Simulation summary

Within PBE bands corrected to HSE06 with PBE electron-phonon scattering, in an energy-diffusion equation, 21 µm of 3C-BN, doped to 2e15 cm⁻³ is found to have a field at which electrons ionise 10⁴ times per cm of 7.37 MV/cm. Sr2TiGeO6 [Fm-3m] was studied in r2SCAN+rVV10, where its net moment equals 0.00 μB per atom. Ga<sub>3</sub>InAs<sub>4</sub> (thickness 1 µm, doping 3e16 cm⁻³) was studied in PBEsol, where its energy above the binaries equals 17.3 meV per atom. Within r2SCAN, Er<sub>2</sub>Rh<sub>2</sub>ZnGa<sub>3</sub> [Cm, No. 8] is found to have an energy above competing phases of 33 meV/atom and a states at Fermi level of 0.52 per eV per atom. Within our DFT code (r2SCAN), GaSb–AlSb alloy (40% AlSb) doped with Be to 10^19.1 cm⁻³, grown at 520 °C, anion share 1 and a hydrogen partial pressure of 10^−3 bar, with a post-growth anneal at 350 °C is found to have a log10 of the holes per cm³ of 19.10, an acceptor level of 0.0177 eV, a log10 of the solubility per cm³ of 20.31 and a supersaturation of -0.478 eV. Within r2SCAN, ScW4N6 [P-31m] is found to have a density of 12.25 g/cm³, an energy above competing phases of 99 meV/atom, a cohesive energy of 6.69 eV/atom and a states at Fermi level of 0.01 per eV per atom. Within learned potential, on a structure that it relaxed and DFT didn't, the (01-11) surface of YCu2P2 [P-3m1] is found to have an adsorption energy of H by a learned potential, on a structure that it relaxed and DFT didn't of -0.22 eV, an adsorption energy of CH3 by a learned potential, on a structure that it relaxed and DFT didn't of 0.36 eV and an adsorption energy of H less that of CH3 by a learned potential, on a structure that it relaxed and DFT didn't of -0.59 eV. Ga<sub>2</sub>O<sub>3</sub> doped to 10^15 cm⁻³ with magnesium and grown at 800 °C with the anion chemical potential a fraction 1 of the way from the anion-poor to the anion-rich limit was studied in HSE (33% exact exchange) with charged-cell correction, where its acceptor level equals 1.25 eV. Cu<sub>2</sub>ZrGa [Fm-3m, No. 225] was studied in PBE, where its density equals 7.88 g/cm³, its energy above competing phases equals 41 meV/atom, its cohesive energy equals 4.27 eV/atom and its states at Fermi level equals 0.31 per eV per atom. MgBeNH [P3m1, No. 156] was studied in r2SCAN, where its energy of formation equals -0.74 eV per atom. Within r2SCAN+rVV10, PbYCuS3 [Pnma] is found to have an energy of formation of -1.32 eV per atom. Experiment gives PbMoO4 (I41/a) a volume of 14.90 Å³/atom (diffraction). scheelite-type lead molybdate was studied in r2SCAN, where its volume equals 15.0 Å³ per atom. Hg2Ta2O7 [Fd-3m] was studied in r2SCAN+rVV10, where its energy of formation equals -2.20 eV per atom. Within r2SCAN+U, calcium ferrate(IV) [R-3c, No. 167] is found to have an energy of formation of -2.22 eV per atom. GaSb, doped with 10^18 cm⁻³ Zn, grown at 700 °C with anion share 1 was studied in VASP (PBEsol) (remark: in holes, at the solubility limit), where its log10 of the doping limit per cm³ equals 20.81. Within r2SCAN+rVV10, KAuTe [P6<sub>3</sub>/mmc, No. 194] is found to have a density of 6.64 g/cm³, an energy above competing phases of -46 meV/atom, a cohesive energy of 3.14 eV/atom and a states at Fermi level of 0.02 per eV per atom. The (010) surface of Er2Ni2Pb [Cmmm] was studied in RPBE, where its barrier to splitting adsorbed N2 in RPBE equals 1.22 eV, its barrier to splitting gaseous N2 in RPBE equals 0.42 eV, its energy of N2's fragments side by side in RPBE equals -1.09 eV, its transition-state energy for splitting N2 in RPBE equals 0.42 eV and its adsorption energy of whole N2 in RPBE equals -0.80 eV. LiLuO<sub>2</sub> [I4<sub>1</sub>/amd, No. 141] was studied in HSE06, where its calculated least direct gap equals 5.92 eV. Within r2SCAN, zinc borate phosphate [P-6, No. 174] is found to have an energy of formation of -2.11 eV per atom. BaLa2PdO5 [P4/mbm] was studied in r2SCAN, where its net moment equals 0.00 μB per atom. Within r2SCAN+rVV10, HgCr2O7 [C2] is found to have a net moment of 0.00 μB per atom. ZrSBr [F-43m, No. 216] was studied in r2SCAN, where its largest atomic moment equals 0.24 μB, its magnetisation equals 0.00 T and its lead of parallel spins over the best other order equals -8.5 meV per magnetic atom. Within r2SCAN, PdZr2SnTe2 [P-4m2] is found to have an energy of formation of -0.79 eV per atom. Within r2SCAN, LaNi<sub>4</sub>In [F-43m, No. 216] is found to have a density of 8.91 g/cm³, an energy above competing phases of 45 meV/atom, a cohesive energy of 4.40 eV/atom and a states at Fermi level of 0.50 per eV per atom.